## Xe (space group Fm-3m, cubic)
r2SCAN+D3(BJ) results
mean atomic volume: 61 Å3/atom

## PbZn5Se4Te2 (space group P3m1, trigonal), at the lattice parameters of PbCd5Se4Te2
r²SCAN results
mean NN distance: 2.667 Å
average nearest-neighbor distance at the 4-coordinate Zn site: 2.691 Å

## Sc4AsTe2Se (space group I4/mmm, tetragonal)
GGA-PBEsol results
enthalpy of formation: -1.3 eV per atom

## wurtzite CdS
HSE06 results
mean atomic volume: 26 Å3/atom
experiment: volume 25.12 Å³/atom (diffraction)

## CsYS2 (space group P63/mmc, hexagonal)
MACE-MPA-0 (machine-learned potential) results
K0: 41 GPa

## Fe2Pt (space group P-3m1, trigonal), at 5 GPa
r²SCAN results
density of electronic states g(E) within roughly 0.2 eV on either side of the Fermi level: 0.963 states/eV per atom
spin polarization around the Fermi energy: -71.28 %
maximum site-projected spin moment: 3.138 Bohr magnetons

## MnFe3Co3Ni (space group P4mm, tetragonal)
r²SCAN results
remark: doubtful: it includes the strain energy of another functional's geometry
enthalpy of formation: -0.2 eV per atom

## Ag2CdSnTe4 (space group I-42m), +1% uniaxial strain along [001]
HSE06 results
calculated band gap Eg: 0.6 eV

## ordered Mo0.5W0.5O3 (space group P4mm, tetragonal), -0.8% axial strain in the [110] direction
SevenNet-l3i5 (machine-learned potential) results
mean atomic volume: 14 Å3/atom

## B4N3P (space group Amm2, orthorhombic)
WC results
hole eff. mass (directional harmonic avg.): 0.294 m₀

## Sc2O3 (space group C2/m, monoclinic), +1.2% [001]/[010] shear strain
HSE06 results
calculated direct gap Eg,dir: 5.678 eV
experiment: unstrained Sc2O3 (Ia-3): band gap 5.7 eV

## elpasolite Cs2KGaF6
HSE06 results
calculated direct gap Eg,dir: 8.667 eV